| Formula | Space group | System | Functional | Calculated minimum direct band gap [eV] | measured |
|---|---|---|---|---|---|
| HfTiO4 | P2/c | (001) surface, 7.7 Å film | HSEsol | 3.879 | - |
| Al3AsSb2 | Imm2 | (010) surface, 19.1 Å film | PBE+D3 | 1.093 | - |
| wurtzite SnC | P6_3mc | - | HSE06@PBE | 1.781 | - |
| monoclinic ordered GaSe0.25S0.75 | Cm | two-dimensional structure, 1 layer | PBE+D3(BJ) | 2.377 | - |
| brookite TiO2 | Pbca | (010) surface plane, 9.3 Å film | HSE06 | 4.130 | bulk TiO2 (brookite, Pbca): band gap 3.2 eV |
| trigonal AlBN2 | P3m1 | - | WC | 5.094 | - |
| zinc-blende CdS | F-43m | (110) surface, 8.3 Å film | PBE0@PBE | 3.336 | bulk CdS (sphalerite, F-43m): band gap 2.42 eV (298 K) |
| antifluorite K2O | Fm-3m | (110) surface plane, 4.5 Å film | r²SCAN+D3(BJ)-ATM | 1.241 | - |
| Li2GeO3 | Cmc21 | (100) surface, 9.6 Å film | PBE+D3 | 3.804 | bulk Li2GeO3 (Cmc21): optical gap 6.0 eV |
| monoclinic WMoS3Se | Cm | two-dimensional structure, 2 layers | HSE06@PBE | 1.840 | - |
| zinc-blende ZnS | - | (110) surface plane, 7.7 Å film | HSE06@PBE | 3.528 | bulk ZnS (β, zincblende, F-43m): band gap 3.84 eV |
| galena (PbS) | Fm-3m | (001) surface, 18.1 Å film | r²SCAN+rVV10 | 1.390 | bulk PbS (rocksalt, Fm-3m): smallest direct gap 0.41 eV (300 K, direct) |
| monoclinic BiSb3Se2Te4 | Cm | two-dimensional structure, 2 layers | PBE+D3 | 0.458 | - |
| B1 LiCl | - | (110) surface plane, 8.9 Å film | r2SCAN | 5.798 | bulk LiCl (NaCl structure, Fm-3m): band gap 9.5 eV (approximate value) |
| MgZn2S3 | - | (010) film, about 12 Å thick ({110} on the underlying cubic axes) | PBE0@PBE | 4.616 | - |
| monoclinic InGaPAs | Pm | (010) surface plane, 18.3 Å film | WC | 0.912 | - |
| tetragonal ordered In0.6Ga0.4As | I-4m2 | (100) surface plane, 6.4 Å film | LDA | 0.626 | - |
| beta-SnTe | - | (001) surface plane, 6.3 Å film | LDA | 0.519 | bulk SnTe (NaCl type, Fm-3m): band gap 0.18 eV (300 K) |
| SnGeSSe | R3m | (11-20) surface, 6.0 Å film | PBEsol | 0.597 | - |
| rhombohedral ZnHgSeTe | R3m | (11-20) surface plane, 8.6 Å film | HSE06 | 1.847 | - |
| tetradymite-type Bi2SeTe2 | R-3m | two-dimensional structure, 3 layers | RPBE+D3(BJ) | 0.558 | bulk Bi2SeTe2 (R-3m): band gap 0.3 eV |
| double perovskite Ba2YNbO6 | - | - | PBEsol | 3.034 | band gap 3.8 eV (powder, diffuse reflectance) |
| monoclinic HfZrS2Se2 | Cm | two-dimensional structure, 1 layer | HSE06@PBE | 1.509 | - |
| orthorhombic Sb2Te3 | Pnma | - | r²SCAN+rVV10 | 0.606 | - |